Calculated properties

rhombohedral Sb, (0001) biaxial strain, ε = +2% by vdW-DF-cx => mean atomic volume 31.7 Å³ per atom; vs lab value: unstrained Sb (R-3m): volume = 30.14 Å³/atom (diffraction)
zinc-blende ZnS (space group F-43m), +1% uniaxial strain along [111] by DFT (PBEsol) (remark: without LO-TO splitting) => highest-frequency Γ mode without LO–TO splitting 279 cm⁻¹; vs lab value: unstrained ZnS (F-43m): highest zone-centre phonon = 277 cm⁻¹ (Raman scattering at room temperature)